First-principles data

Calculations on ordered ScSbSe1.5Te1.5 (Pm, monoclinic) with HSEsol yield a calculated minimum direct band gap of 0.730 eV.

With GW (G0W0@r2SCAN), we obtain for ordered Na0.5Li0.5ScS2 (P3m1, trigonal) (under 8 GPa) a calculated minimum direct band gap of 3.921 eV.

With DD-PBE0, we obtain for Ca2C3 (Pnnm) a calculated minimum direct band gap of 2.884 eV.

Calculations on ordered Cd0.2Hg0.2Zn0.6Se (Imm2, orthorhombic) (+2% equibiaxial strain in (001)) with HSE03 yield a calculated minimum direct band gap of 1.286 eV.

Calculations on BiCl6InNa2 (R3, rhombohedral) with PBEsol yield a calculated minimum direct band gap of 2.742 eV.

Calculations on GaSiO3 (P-31m) (+2.25% shear strain between [1-100] and [0001]) with QSGW yield a calculated minimum direct band gap of 7.498 eV.

With TASK, we obtain for TiSeS4 (P2/m) (-3.6% biaxial strain in the (100) plane) a calculated minimum direct band gap of 0.896 eV.

Calculations on GaO5SrTa (C2/c, monoclinic) with DD-RSH-CAM yield a calculated minimum direct band gap of 6.614 eV.

With rSCAN, we obtain for BiInSe2 (R3m, rhombohedral) a calculated minimum direct band gap of 0.529 eV.

With DD-RSH-CAM, we obtain for C2H6Hg2O6Se2 (C2/c, monoclinic) (under 6 GPa) a calculated minimum direct band gap of 4.292 eV.

Calculations on C4CoCsO4 (I-4, tetragonal) with HSE06 yield a calculated minimum direct band gap of 5.310 eV.

Calculations on Ca4GeTe2S3 (C2) (-0.8% uniaxial strain along [100]) with PBEsol yield a calculated minimum direct band gap of 1.706 eV.

Calculations on Li4AlGa3O8 (P1) with HSE12 yield a calculated minimum direct band gap of 5.992 eV.

With rMS-RPBEl, we obtain for ordered AgCuAl0.5In0.5GaSe2Te2 (C2, monoclinic) a calculated minimum direct band gap of 0.401 eV.

Calculations on Al2Ga2P3As (P3m1) with HSE06 yield a calculated minimum direct band gap of 2.253 eV and a median optical excitation energy of 5.425 eV.

Calculations on C3H9ClSn (P21/m) (at 4 GPa) with HSE06+D3 yield a calculated minimum direct band gap of 6.403 eV.

Calculations on C38H40Cl6N6O2S2 (P-1, triclinic) with HSE06+D3(BJ) yield a calculated minimum direct band gap of 1.043 eV and a directionally averaged hole effective mass (harmonic mean) of 0.966 m_0.

Calculations on AlIn2N6Sc3 (Pm, monoclinic) with HSE12s yield a calculated minimum direct band gap of 2.856 eV and a directionally averaged hole effective mass (harmonic mean) of 0.434 m_0.

Calculations on F6HgPt (R-3, rhombohedral) with HSE06 yield a calculated minimum direct band gap of 3.847 eV and a median optical excitation energy of 8.575 eV.

With r2SCAN, we obtain for SrCu6F8 (R-3) (+0.75% biaxial strain in the (0001) plane) a calculated minimum direct band gap of 0.653 eV.

With HSE06, we obtain for LaO4Ta (I41/amd, tetragonal) a calculated minimum direct band gap of 6.184 eV, a shear modulus (VRH average) of 36.84 GPa, an E_VRH of 100.1 GPa, a second-order elastic constant C11 of 204.6 GPa, a second-order elastic constant C12 of 50.63 GPa and a second-order elastic constant C13 of 77.80 GPa.

With HSE06, we obtain for HfO3Sr (Cmcm, orthorhombic) ([100] axis strained uniaxially by -2%) a calculated minimum direct band gap of 4.908 eV, a strain energy Es of 2.339 meV per atom and an axial stress under uniaxial loading (tensile positive) of -1.686 GPa. Experimentally, HfO3Sr (Pnma) has a band gap of 6.1 eV (film, spectroscopic ellipsometry).

With LDA, we obtain for SrClI (C2/m) (on the lattice of CaClI) a calculated minimum direct band gap of 3.780 eV.

Calculations on Ba2NbO6Tl (I4/m, tetragonal) with TASK yield a calculated minimum direct band gap of 3.111 eV.